Calculated properties

1. SnPtS2Te2 (Imm2): HSE06 (remark: doubtful) calculated band gap 0.2 eV
2. trigonal Fe6CN2 (P-31m), at 20 GPa: PBEsol (remark: doubtful) cell length a 4.506 Å
3. monoclinic cadmium aluminum gallium sulfide Cd2Al3GaS8 (C2): r2SCAN effective mass of electrons 0.28 m_0
4. cubic Rb2SeCl6 (Fm-3m): PBEsol cell volume per atom 28 Å^3/atom [experiment: volume 27.59 Å³/atom (diffraction)]
5. monoclinic Si5Ge3C2 (Cm), at 3 GPa: GFN1-xTB (tight binding) mean density of states in a window of roughly ±0.2 eV centred on E_F 0.073 states/eV per atom
6. rhombohedral tungsten hafnium carbide WHf4C5 (R3m): PET-OMAD-S (machine-learned potential) formation energy per atom -0.2 eV/atom
7. La2ZnPtO6 (C2/m): MACE-MPA-0 (machine-learned potential) formation energy per atom -2.3 eV/atom
8. orthorhombic KAu2PSe4 (I222): HSE06 formation energy per atom -0.4 eV/atom
9. SiCP2 (P21): r2SCAN calculated band gap 0.0 eV
10. orthorhombic Mg-Ti-Zn-Ga compound MgTiZnGa (Pmmm): vdW-DF-C09 formation energy per atom -0.3 eV/atom
11. tetragonal Ga4P3Sb (I-42m): GFN1-xTB (tight binding) cell volume per atom 24 Å^3/atom
12. trigonal Sn3Br4I2 (P-3m1), +2% biaxial strain in the (0001) plane: rev-vdW-DF2 cell volume per atom 37 Å^3/atom
13. tetragonal Fe-Ga compound Fe7Ga (I4/mmm), on the lattice of Fe7Sn: TASK mean density of states in a window of roughly ±0.2 eV centred on E_F 0.644 states/eV per atom, spin polarisation in the vicinity of the Fermi level -57.89 %, largest on-site spin moment 2.916 μ_B
14. Sn2BiTeSe3 (C2): SevenNet-0 (machine-learned potential) frequency of the lowest Γ-point optical mode (negative values denote imaginary frequencies) 22.67 1/cm
15. La8P3NS3 (R-3m): PBEsol cell volume per atom 26 Å^3/atom
16. cubic indium titanium nickel selenide InTi4NiSe8 (F-43m), on the lattice of InCr4NiSe8: r2SCAN (remark: doubtful) mean density of states in a window of roughly ±0.4 eV centred on E_F 0.515 states/eV per atom, spin polarisation in the vicinity of the Fermi level 79.07 %, largest on-site spin moment 0.734 μ_B
17. Pt2NiAuAl6 (P3m1): r2SCAN cell volume per atom 16 Å^3/atom
18. rhombohedral cadmium manganese telluride Cd3MnTe4 (R3m), no spin: PBEsol cell volume per atom 31 Å^3/atom
19. monoclinic barium silver nitride BaAgN (C2/c), -1.2% uniaxial strain along [010]: r2SCAN largest Ba–ligand distance in the first coordination shell 2.946 Å, average strain perpendicular to the loading direction 0.422 %
20. cubic magnesium tin nitride MgSn3N4 (Pm-3m): HSE06 mean density of states in a window of roughly ±0.2 eV centred on E_F 0.173 states/eV per atom, Voigt–Reuss–Hill shear modulus 94.98 GPa, VRH-averaged elastic modulus E 241.0 GPa, elastic constant C11 278.6 GPa, elastic constant C12 121.0 GPa, elastic constant C44 107.6 GPa
21. beta′-TaRu, at 12 GPa: PBEsol+DMFT calculated band gap 0.0 eV
22. HfTiO4 (P-421m), +1% biaxial strain in the (001) plane: r2SCAN harmonic average of the effective mass of holes over crystal directions 2.518 m_0
23. orthorhombic Ti-Ni-Al compound TiNiAl4 (I2_12_12_1): r2SCAN crystal density 4.044 g/cm3, average nearest-neighbor distance 2.557 Å, cell length a 8.067 Å, b-axis lattice constant 8.963 Å, unit cell dimension c 9.743 Å
24. tetragonal Ta-Ir-Mg compound TaIr3Mg2 (P4/mmm), at 5 GPa: LDA mean density of states in a window of roughly ±0.2 eV centred on E_F 0.390 states/eV per atom